{"compound": "cassiterite (O2Sn)", "system": "at p = 4 GPa", "method": "rigid-ion Morse (force field)", "volume per atom [Å^3/atom]": 11.8, "measured": "O2Sn (P42/mnm) at ambient pressure: volume 11.91 Å³/atom (diffraction)"}
{"compound": "Co4NiSi10", "space_group": "Immm", "system": "at 2 GPa", "method": "r2SCAN", "calculated energy gap [eV]": 0.00}
{"compound": "O5Ta2", "space_group": "Pmm2", "system": "biaxially strained by +0.8% in the (001) plane", "method": "LDA", "volume per atom [Å^3/atom]": 12.3, "measured": "unstrained O5Ta2 (Pmmm): volume 12.73 Å³/atom (diffraction)"}
{"compound": "FeNbO6Sr2", "space_group": "P4/mmm", "system": "(110) in-plane biaxial strain of +4.5%, no out-of-plane cell relaxation", "method": "r2SCAN", "nearest-neighbor distance averaged over all atoms [Å]": 2.157, "minimum distance from Nb to its nearest neighbors [Å]": 1.986, "maximum distance from Nb to its first-shell neighbors [Å]": 2.027}